First-principles data

trigonal Zn3PrBi2 (P-3m1), +2.4% biaxial strain parallel to (0001)
functional: HSE06 hybrid DFT
density of electronic states g(E) within roughly 0.2 eV on either side of the Fermi level: 0.322 states/eV per atom
spin polarization around the Fermi energy: 12.64 %
largest single-site spin moment (m_max): 1.942 μB

monoclinic Mn2V2Se3S3 (Pm)
functional: MACE-MPA-0 (machine-learned potential)
remark: without LO-TO splitting
highest optical phonon frequency at Γ: 350 cm⁻¹

monoclinic C6H6F8O6 (C2/c), at 2 gigapascals
functional: r2SCAN+D3(BJ)
remark: doubtful
hole effective mass m_h* harmonically averaged over directions: 1.941 m_e

monoclinic C5H6N4O (P21)
functional: DFT-LDA
conduction-band effective mass: 4.89 m_e

cubic Rh7Si (Fm-3m)
functional: N12
cell volume per atom: 13.5 Å^3/atom

TaNb5C3S6 (Cm)
functional: rVV10
density of electronic states g(E) within roughly 0.4 eV on either side of the Fermi level: 0.304 states/eV per atom
Hill shear modulus: 44.51 GPa
Young's modulus (Voigt–Reuss–Hill average): 111.3 GPa
Poisson's ratio (Hill): 0.250

delafossite copper indium oxide
functional: DFT (PBEsol)
cell volume per atom: 13.7 Å^3/atom
experiment: volume 13.60 Å³/atom (diffraction)

trigonal ScAl6GaN8 (P3m1), uniaxially strained by +3.6% along [0001]
functional: HSE06+BSE
exciton binding energy (lowest direct state): 0.612 eV
photon energy of the first optically allowed exciton resonance: 3.576 eV
power reflection coefficient at 589 nm: 15.09 %
real refractive index (589 nm): 2.271

Nb2V6SiGe3 (C2)
functional: DFT (PBEsol)
Nb-site bond length averaged over the 15 nearest neighbours: 2.914 Å

Tl3WO3F3 (R3), at 2 GPa
functional: DFT (PBEsol)
calculated energy band gap: 2.79 eV

hexagonal MgNi2Al (P63/mmc)
functional: SCAN
formation energy per atom: -0.38 eV per atom

TaNbSe (I4mm)
functional: DFT-LDA
remark: doubtful: it includes the strain energy of another functional's geometry
energy difference ΔE with respect to the P4mm arrangement having 54% dissimilar-atom pairs: -15.60 meV/atom

hexagonal ScInS2 (P63/mmc), -1% biaxial strain parallel to (10-10)
functional: PET-OMAD-S (machine-learned potential)
cell volume per atom: 21.2 Å^3/atom

monoclinic C5RuSe5 (C2/c), at 2 gigapascals
functional: rVV10
cell volume per atom: 21.9 Å^3/atom

monoclinic Sr2SnH8 (C2/m), +2% biaxial strain parallel to (001)
functional: DFT (PBEsol)
calculated lowest direct bandgap: 2.353 eV

In4P2BiSb (Pmm2), -1% uniaxial strain along [100]
functional: DFT (PBEsol)
remark: doubtful: the k-mesh, or the interpolation on it, may be too coarse
cell volume per atom: 30.1 Å^3/atom